Simulation summary

Task: estimate the r²SCAN result for α-Ta2C (P-3m1).
Answer: compression modulus 273 GPa

Q: What does r²SCAN give for TaVC (P3m1, #156)?
A: The compression modulus is 250 GPa.

Task: estimate the r²SCAN+rVV10 result for WTeO6 (R-3, #148).
Answer: compression modulus 87 GPa

Q: What does GGA-PBEsol give for Mg2Ir2B (Immm, #71)?
A: The compression modulus is 150 GPa.

Q: What does r²SCAN give for ThMg2Si2 (P4/mmm, #123)?
A: The compression modulus is 85 GPa.

Q: What does r²SCAN give for Na5Mg6Zn4Al5S20 (Cm, #8)?
A: The compression modulus is 55 GPa.

Task: estimate the r²SCAN result for Sr2Cd2SbAsF2 (Pmma, #51).
Answer: compression modulus 49 GPa

Task: estimate the r²SCAN result for Hf3TaN (Pm-3m, #221).
Answer: compression modulus 176 GPa

Q: What does r²SCAN give for NaSi2N3 (P3_1, #144)?
A: The compression modulus is 198 GPa.

Task: estimate the r²SCAN result for HoPtAl (P-62m).
Answer: compression modulus 123 GPa

Q: What does r²SCAN give for Ti2GaN (P63/mmc)?
A: The compression modulus is 172 GPa.
Experiment gives it a bulk modulus of 189 GPa (anvil cell compression).

Q: What does r²SCAN give for LuGa3 (Pm-3m, #221)?
A: The compression modulus is 77 GPa.

Q: What does r²SCAN give for TaNb6W3 (P2_1/m, #11)?
A: The compression modulus is 213 GPa.

Q: What does r²SCAN give for NbN (P-62m, #189)?
A: The compression modulus is 300 GPa.
In experiments on NbN (hexagonal epsilon-NbN, P63/mmc), the bulk modulus is 360 GPa (powder, synchrotron XRD in diamond-anvil cell).

Task: estimate the GGA-PBEsol result for Mg2IrAl2 (P4/nmm, #129).
Answer: compression modulus 78 GPa

Task: estimate the r²SCAN result for Lu2Hf4Ga3C3 (Cmcm, #63).
Answer: compression modulus 127 GPa

Task: estimate the r²SCAN result for AgTi2NbTe6 (C2/m, #12).
Answer: compression modulus 32 GPa

Task: estimate the r²SCAN result for Li2ZnBe3B2O8 (P-4, #81).
Answer: compression modulus 192 GPa

Q: What does r²SCAN give for YBiHf2O8 (P1, #1)?
A: The compression modulus is 143 GPa.

Task: estimate the r²SCAN result for Ti2Ta5V2Ge3C6 (P6_3/mmc, #194).
Answer: compression modulus 221 GPa

Q: What does r²SCAN give for Hf3Ti3BeGe2 (P-62m, #189)?
A: The compression modulus is 138 GPa.

Q: What does r²SCAN give for Nb9Zn3Ga2C4 (P-6m2, #187)?
A: The compression modulus is 172 GPa.

Q: What does r²SCAN give for orthorhombic perovskite ScAlO3?
A: The compression modulus is 228 GPa.
Measurements on it find a bulk modulus of 218 GPa (isothermal equation of state from diffraction to 5.2 GPa).

Q: What does r²SCAN give for Ta6C2N (P-31m)?
A: The compression modulus is 289 GPa.

Q: What does r²SCAN give for Ti4GaC5 (P3m1)?
A: The compression modulus is 230 GPa.

Task: estimate the r²SCAN result for MnFeB2 (I4_1md, #109).
Answer: compression modulus 243 GPa

Q: What does r²SCAN give for Ti6Sn2N (Fm-3m)?
A: The compression modulus is 138 GPa.

Task: estimate the r²SCAN result for WO3 (P31m, #157).
Answer: compression modulus 133 GPa
When WO3 (P21/c) is measured, the bulk modulus is 27 GPa.

Task: estimate the GGA-PBEsol result for TaVCr (P4122).
Answer: compression modulus 238 GPa

Task: estimate the r²SCAN result for Zn2SiO5 (Imm2, #44).
Answer: compression modulus 102 GPa

Q: What does r²SCAN+rVV10 give for Tl3Ga5O12 (Pc, #7)?
A: The compression modulus is 120 GPa.

Q: What does GGA-PBEsol give for Ti6IrGa (Pm-3, #200)?
A: The compression modulus is 148 GPa.